Simulation summary

* tetragonal TiAu<sub>2</sub> (space group I4/mmm, #139), -0.8% (001) biaxial strain: MACE-MPA-0 (machine-learned potential) volume 17.1 Å³ per atom [expt.: unstrained TiAu2 (I4/mmm): volume 16.74 Å³/atom (diffraction)]
* orthorhombic WGeSi (space group Ibam, #72), under uniaxial strain of -1.2% in the [010] direction: r²SCAN volume 14.1 Å³ per atom
* monoclinic ordered In<sub>0.5</sub>Al<sub>1.5</sub>O<sub>3</sub> (space group Cm, #8), -0.8% (001) biaxial strain: GGA-PBEsol volume 9.9 Å³ per atom
* monoclinic ZrSiO<sub>4</sub> (space group C2, #5): GGA-PBEsol (remark: doubtful: it includes the strain energy of another functional's geometry) energy of formation -2.88 eV per atom [expt.: ZrSiO4 (I41/amd): formation enthalpy -2024 kJ/mol (298 K, NIST-JANAF thermochemical tables)]
* Fe2PtPdNi4 (space group Amm2): PET-OMat-S (machine-learned potential) volume 12.4 Å³ per atom
* monoclinic TiSn<sub>3</sub>S<sub>4</sub>Te<sub>4</sub> (space group C2/m, #12): GGA-PBEsol calculated band gap 0.00 eV
* vacancy-ordered double perovskite Rb2SnCl6 (space group Fm-3m), +1.5% uniaxial strain along [110]: HSE calculated band gap 3.84 eV [expt.: unstrained Rb2SnCl6 (Fm-3m): optical gap 4.42 eV (powder, diffuse reflectance)]
* Ba2CaWO6 (space group I4/m), -4.5% biaxial strain in the (110) plane: HSE06@PBE calculated band gap 4.66 eV [expt.: unstrained Ba2CaWO6 (I4/m): band gap 3.6 eV (powder, diffuse reflectance)]